Computed values

We ran SevenNet-l3i5 (machine-learned potential) on Nb$_{2}$SrBaO$_{6}$ (P4/mmm) and found that its G$_{H}$ is 72.64 GPa, its Hill Young's modulus E$_{H}$ is 190.5 GPa, its elastic modulus C$_{11}$ is 318.3 GPa, its elastic modulus C$_{12}$ is 94.86 GPa, its elastic modulus C$_{13}$ is 92.57 GPa and its elastic modulus C$_{33}$ is 316.3 GPa.
We ran PET-MAD-S 1.6 (machine-learned potential) on CuLiFBr (R3m) and found that its G$_{H}$ is 7.19 GPa, its Hill Young's modulus E$_{H}$ is 20.18 GPa, its elastic modulus C$_{11}$ is 42.65 GPa, its elastic modulus C$_{12}$ is 35.63 GPa, its elastic modulus C$_{13}$ is 22.35 GPa and its elastic modulus C$_{33}$ is 64.95 GPa.
We ran SevenNet-l3i5 (machine-learned potential) on ZrSnSi$_{2}$O$_{8}$ (I$\bar{4}$m2) and found that its G$_{H}$ is 85.69 GPa, its Hill Young's modulus E$_{H}$ is 224.1 GPa, its elastic modulus C$_{11}$ is 348.3 GPa, its elastic modulus C$_{12}$ is 57.41 GPa, its elastic modulus C$_{13}$ is 139.9 GPa and its elastic modulus C$_{33}$ is 409.2 GPa.
We ran PET-OMAD-S (machine-learned potential) on Zn2Cd4Se3Te3 (P3m1) and found that its G$_{H}$ is 16.22 GPa, its Hill Young's modulus E$_{H}$ is 43.63 GPa, its elastic modulus C$_{11}$ is 67.27 GPa, its elastic modulus C$_{12}$ is 37.62 GPa, its elastic modulus C$_{13}$ is 31.43 GPa and its elastic modulus C$_{33}$ is 87.26 GPa.
When Be3La2P4 (P-6m2) is calculated with AM05 (remark: doubtful), the G$_{H}$ is 30.75 GPa, the Hill Young's modulus E$_{H}$ is 80.21 GPa, the elastic modulus C$_{11}$ is 119.6 GPa, the elastic modulus C$_{12}$ is 61.37 GPa, the elastic modulus C$_{13}$ is 32.65 GPa and the elastic modulus C$_{33}$ is 124.2 GPa.
We ran PET-OMat-S+D3(BJ) (machine-learned potential) on MnCdCu4Si2Se8 (Pm) and found that its G$_{H}$ is 23.38 GPa and its Hill Young's modulus E$_{H}$ is 62.94 GPa.
We ran GFN1-xTB (tight binding) on indium mononitride and found that its G$_{H}$ is 28.56 GPa, its Hill Young's modulus E$_{H}$ is 76.24 GPa, its elastic modulus C$_{11}$ is 118.7 GPa, its elastic modulus C$_{12}$ is 56.95 GPa, its elastic modulus C$_{13}$ is 52.31 GPa and its elastic modulus C$_{33}$ is 130.8 GPa. In experiments on InN (P63mc), the C12 is 104 GPa (298 K). In experiments on InN (P63mc), the C11 is 225 GPa (film, grazing-incidence inelastic x-ray scattering), the C13 is 108 GPa (film, grazing-incidence inelastic x-ray scattering) and the C33 is 265 GPa (film, grazing-incidence inelastic x-ray scattering).
We ran DFT (PBEsol) on ordered CdSe$_{0.5}$Te$_{0.5}$ (P3m1) and found that its G$_{H}$ is 14.07 GPa, its Hill Young's modulus E$_{H}$ is 38.30 GPa and its total energy with respect to the R3m structure is 2.27 meV per atom.
We ran DFT (PBE) on mercury monoxide (R3m) and found that its G$_{H}$ is 5.16 GPa, its Hill Young's modulus E$_{H}$ is 15.14 GPa, its energy difference ΔE with respect to the zincblende phase is 0.08 meV per atom, its Poisson's ratio (Voigt–Reuss–Hill average) is 0.469, its longitudinal wave velocity of the polycrystalline aggregate is 3.014 km s⁻¹ and its shear sound speed (polycrystalline) is 0.732 km s⁻¹.
When SnFe$_{2}$BaO$_{6}$ (R3) is calculated with rigid-ion Morse (force field), the G$_{H}$ is 67.98 GPa, the Hill Young's modulus E$_{H}$ is 176.8 GPa, the elastic modulus C$_{11}$ is 279.1 GPa, the elastic modulus C$_{12}$ is 116.7 GPa, the elastic modulus C$_{13}$ is 80.88 GPa and the elastic modulus C$_{33}$ is 227.9 GPa.
When Ni$_{2}$CoCu (P$\bar{6}$m2) is calculated with PET-OMat-S (machine-learned potential), the G$_{H}$ is 76.85 GPa, the Hill Young's modulus E$_{H}$ is 202.0 GPa, the elastic modulus C$_{11}$ is 301.9 GPa, the elastic modulus C$_{12}$ is 141.0 GPa, the elastic modulus C$_{13}$ is 103.7 GPa and the elastic modulus C$_{33}$ is 330.9 GPa.
We ran rev-vdW-DF2 on HfSSe (P3m1) and found that its G$_{H}$ is 25.40 GPa, its Hill Young's modulus E$_{H}$ is 61.77 GPa, its elastic modulus C$_{11}$ is 130.3 GPa, its elastic modulus C$_{12}$ is 25.62 GPa and its elastic modulus C$_{13}$ is 8.67 GPa.
We ran PET-OMAD-S (machine-learned potential) on Nb$_{2}$CSi (Pmc2$_{1}$) and found that its G$_{H}$ is 83.92 GPa, its Hill Young's modulus E$_{H}$ is 215.1 GPa, its Poisson's ratio (Voigt–Reuss–Hill average) is 0.281, its longitudinal wave velocity of the polycrystalline aggregate is 6.360 km s⁻¹, its shear sound speed (polycrystalline) is 3.509 km s⁻¹ and its Debye temperature from elastic constants is 485.8 K.
When PbMnCu$_{2}$S$_{4}$ (I$\bar{4}$2m) is calculated with MACE-MPA-0 (machine-learned potential), the G$_{H}$ is 8.86 GPa, the Hill Young's modulus E$_{H}$ is 25.26 GPa, the elastic modulus C$_{11}$ is 72.34 GPa, the elastic modulus C$_{12}$ is 55.65 GPa, the elastic modulus C$_{13}$ is 51.23 GPa and the elastic modulus C$_{33}$ is 54.99 GPa.
We ran RPBE on magnesium germanium nitride (P3m1) and found that its G$_{H}$ is 61.64 GPa, its Hill Young's modulus E$_{H}$ is 156.0 GPa, its elastic modulus C$_{11}$ is 199.0 GPa, its elastic modulus C$_{12}$ is 79.54 GPa, its elastic modulus C$_{13}$ is 49.34 GPa and its elastic modulus C$_{33}$ is 243.5 GPa.
When TaLi$_{2}$PO$_{6}$ (R3) is calculated with CHGNet 0.3.0+D3(BJ) (machine-learned potential), the G$_{H}$ is 45.87 GPa, the Hill Young's modulus E$_{H}$ is 118.5 GPa, the elastic modulus C$_{11}$ is 230.6 GPa, the elastic modulus C$_{12}$ is 101.8 GPa, the elastic modulus C$_{13}$ is 29.73 GPa and the elastic modulus C$_{33}$ is 132.2 GPa.